Computed values

CaAl2S4 (R-3m)
functional: HSE
computed least direct gap: 2.69 eV
observed: CaAl2S4 (Fddd): band gap = 4.63 eV (single crystal, 300 K, optical energy gap)

Mo9Se11 (Cmcm)
functional: r²SCAN
density: 6.45 g/cm³
energy above competing phases: 60 meV/atom
cohesive energy: 4.48 eV/atom
states at Fermi level: 0.55 per eV per atom

IrMnBr6 (R-3), temperature: 300
functional: r²SCAN
share of the heat-carrying phonons' scattering that is by four-phonon collisions at 300 K by the Boltzmann equation in r2SCAN: 7.0 %
free path beyond which half of the heat is carried at 300 K by the Boltzmann equation in r2SCAN: 14.1 nm

Er5GeS5 (C2/m)
functional: r²SCAN
resistivity at 300 K of a square wire 8 nm wide in r2SCAN, with any correction for spin-orbit coupling: 46.9 μΩ cm
Drude lifetime of the electrons at 300 K in r2SCAN, with any correction for spin-orbit coupling: 18.5 fs
phonon-limited resistivity at 77 K by Ziman's formula: 4.07 μΩ cm
plasma energy in r2SCAN, with any correction for spin-orbit coupling: 3.08 eV
rise of the phonon-limited resistivity with temperature at 300 K in r2SCAN, with any correction for spin-orbit coupling: 0.371 % per K
ratio of the highest to the lowest resistivity by direction in r2SCAN, with any correction for spin-orbit coupling: 1.38